First-principles data

Compound; Symmetry; System; Method; Theoretical widest DOS gap near the Fermi level E_F [eV]; Theoretical HOMO-LUMO energy gap ΔE_HL [eV]; measured
tetragonal BaO₆SnTi₂; P4mm; O-site N (site 4 of 4), site fraction 1/24; HSE; 1.651; 0.000; -
TiS3; P21/m; Pt substituting for S (site 1 of 3), 1 in 24; HSE; 1.218; 1.218; undoped TiS3 (P21/m): band gap 0.9 eV (77 K, photocurrent spectroscopy)